rutile HfO₂ (P4₂/mnm, #136)
functional: GW (G0W0 from LDA)
calculated smallest direct gap: 5.861 eV
measured: HfO2 (phase not stated): smallest direct gap = 5.9 eV

GeSi₅ (C2/m, #12), -3% uniaxial deformation along [010]
functional: DFT (PBE)
remark: doubtful: the gap is so narrow that the bands may be crossed or inverted
calculated smallest direct gap: 0.352 eV

Ga₂AlBP₄ (Pm, #6), biaxially strained by -3% in the (001) plane
functional: HSE06@PBE
calculated smallest direct gap: 1.383 eV

MgZn₃Te₄ (I4̄2m, #121), +0.8% uniaxial deformation along [110]
functional: HSE06@PBE
calculated smallest direct gap: 2.288 eV
measured: unstrained MgZn3Te4 (alloy, F-43m): band gap = 2.4 eV (UV-vis-NIR transmittance)

InGaS₂ (P6₃mc, #186)
functional: DFT (LDA)
calculated smallest direct gap: 0.755 eV

Ga₃PSb₂ (Imm2, #44)
functional: HSEsol
calculated smallest direct gap: 0.834 eV

BaPbZr2O6 (P4/mmm)
functional: HSE06@PBE
calculated smallest direct gap: 4.867 eV

MgZn2O3 (Cc), -3% uniaxial strain along [001]
functional: optB88-vdW
calculated smallest direct gap: 1.771 eV
measured: MgZn2O3 (alloy, P63mc): band gap = 3.99 eV (film, optical transmission)